DFT results

willemite-II silicon nitride, -2% uniaxial strain along [111]
functional: PET-OMAD-S (machine-learned potential)
remark: without LO-TO splitting
top optical phonon: 932 cm-1
experiment: unstrained Si3N4 (P63/m): highest zone-centre phonon 1047 cm⁻¹ (Raman)

tetragonal YSc7N8 (space group P4/mmm)
functional: PET-OMat-S (machine-learned potential)
remark: without LO-TO splitting
top optical phonon: 616 cm-1

monoclinic Au4N3Br3 (space group C2)
functional: GGA-PBE
remark: without LO-TO splitting
top optical phonon: 561 cm-1

ZrGeSiN4 (space group Cm)
functional: GGA-PBEsol
remark: without LO-TO splitting
top optical phonon: 953 cm-1

trigonal Ga6P5As (space group P3m1), +4.5% shear strain between [0001] and [1-100]
functional: r²SCAN
remark: without LO-TO splitting
top optical phonon: 387 cm-1

rock-salt lead selenide, -0.8% uniaxial strain along [110]
functional: LDA
remark: without LO-TO splitting
top optical phonon: 41 cm-1
experiment: unstrained PbSe (NaCl type, Fm-3m): zone-centre TO phonon 44 cm⁻¹ (77 K)

B2 iron rhodium, -4.5% biaxial strain in the (001) plane, other dimensions held
functional: GGA-PBEsol
remark: without LO-TO splitting
top optical phonon: 245 cm-1

L12 Ni3Au
functional: PET-OMat-S (machine-learned potential)
remark: without LO-TO splitting
top optical phonon: 244 cm-1

tetragonal Y2ScGaN4 (space group I4/mmm)
functional: GGA-PBE
remark: without LO-TO splitting
top optical phonon: 545 cm-1

monoclinic HfZrPtP (space group P21/m)
functional: MACE-MPA-0 (machine-learned potential)
remark: without LO-TO splitting
top optical phonon: 282 cm-1

delta-TiCu (space group P4/mmm), +2.4% uniaxial strain along [100]
functional: GGA-PBEsol
remark: without LO-TO splitting
top optical phonon: 243 cm-1

tetragonal BST50 (space group P4/mmm), +1.5% uniaxial strain along [001]
functional: rigid-ion Morse (force field)
remark: without LO-TO splitting
top optical phonon: 694 cm-1